Calculated properties

[PET-MAD-S 1.6 (machine-learned potential)] Bi2 Se3 [Pnma]: mean atomic volume = 30.0 Å³/atom [experiment: volume 28.11 Å³/atom (diffraction)]
[PBEsol] Ga4 N3 P1 [P-43m]: mean atomic volume = 13.3 Å³/atom